Computed values

## In3P2As (space group No. 44), (010) surface plane, 18.9 Å slab
DFT (r2SCAN) results
E_vac − E_CBM: 4.23 eV

## α-GeS, two-dimensional crystal, 1 ML
HSE06@PBE results
ionization energy: 5.43 eV
experiment: GeS (orthorhombic (GeS-type, Pnma)): ionisation energy = 5.7 eV (photoemission)

## Mg4CdCuO6 (space group No. 10), N incorporated on the O sublattice (NO) (site 1 of 4), 8.33% N substitution
PW91 results
remark: doubtful: the moment doesn't fit the electron count, so bands are partly filled on this k-mesh
total magnetization of the cell: 1.904 Bohr magnetons
max. atomic spin moment m_s: 0.643 Bohr magnetons

## SiGeC2 (space group P4/mmm)
MACE-MPA-0 (machine-learned potential) results
ΔE_f: 0.90 eV/atom

## LaYO3 (space group No. 12), (001) surface plane, 17.2 Å slab
DFT (LDA) results
theoretical bandgap energy: 3.58 eV

## ZrTiCu2 (space group No. 123), (110) surface plane, 8.9 Å slab
DFT-PBE results
magnetic moment: 0.07 μB per atom

## rutile MoO2 (space group P42/mnm), (100) surface, 4.7 Å film
DFT-PBE results
mean density of states in a window of roughly ±0.2 eV centred on E_F: 0.715 states/eV per atom
DOS spin polarization near E_F: -4.38 %
max. atomic spin moment m_s: 1.292 Bohr magnetons

## cubic PdSe2, (001) surface plane, 6.2 Å slab
DFT (r2SCAN) results
surface energy per unit area: 0.23 J/m^2

## FeNiB2 (space group No. 38), Ag incorporated on the Ni sublattice (AgNi), on 1 of 6 sublattice sites
DFT-PBEsol results
mean density of states in a window of roughly ±0.4 eV centred on E_F: 0.454 states/eV per atom
DOS spin polarization near E_F: -10.42 %
total magnetization of the cell: 6.699 Bohr magnetons
max. atomic spin moment m_s: 1.138 Bohr magnetons

## Bi4AsTe4Cl (space group C2/m), sheet, 2 layers
RPBE+D3 results
ionization energy: 4.63 eV

## Na2Bi2S3O (space group No. 44)
MACE-MPA-0 (machine-learned potential) results
ω_max(Γ) of the simulation cell: 400.4 cm-1

## CdZn4Te5 (space group No. 160), (11-20) surface plane, 8.7 Å slab
DFT-PBEsol results
surface energy per unit area: 0.30 J/m^2